Calculated properties

When pyrite-type NiS$_{2}$ is calculated with vdW-DF3-opt2, the heat of formation is -0.4 eV atom⁻¹. In experiments on it, the formation enthalpy is -140 kJ/mol (298 K).

We ran G₀W₀@r2SCAN, plus r2SCAN's shift by spin-orbit coupling on tetragonal BiOI (P4/nmm) (on the r2SCAN+rVV10 structure) and found that its calculated E$_{g}$ is 2.4 eV. Experimentally, it has a band gap of 1.89 eV (298 K, indirect, optical absorption).

When jalpaite (Ag$_{3}$CuS$_{2}$) is calculated with rVV10, the lattice parameter along the a axis is 8.646 Å and the c lattice constant is 12.215 Å. When Ag3CuS2 (I41/amd) is measured, a = 8.633, c = 11.743 Å (jalpaite).

When ilmenite CoTiO$_{3}$ is calculated with B3LYP (remark: without LO-TO splitting), the maximum zone-center phonon frequency (no LO-TO splitting) is 698 cm⁻¹. Experiment gives it a highest zone-centre phonon of 693 cm⁻¹ (ilmenite, single crystal, 300 K, polarized Raman scattering).

We ran PBEsol on CsGdHgSe3 (Cmcm) and found that its heat of formation is -1.3 eV atom⁻¹.

We ran rVV10 on hübnerite (MnO4W) and found that its G$_{iso}$ is 55.9 GPa, its isotropic Young's modulus is 147 GPa, its aggregate Poisson's ratio is 0.312, its c$_{11}$ is 186 GPa, its c$_{12}$ is 88.0 GPa and its c$_{13}$ is 101 GPa.

When AuSe (#12) is calculated with LDA, the lattice parameter along the a axis is 7.448 Å, the cell parameter along the b axis is 3.713 Å, the c lattice constant is 6.490 Å and the lattice angle β is 110.49 °. Measurements on it find a = 8.355, b = 3.663, c = 6.262 Å (X-ray diffraction, on the paper's own axes).

We ran BLYP on monoclinic Al$_{2}$Mo$_{3}$O$_{12}$ and found that its heat of formation is -2.5 eV atom⁻¹.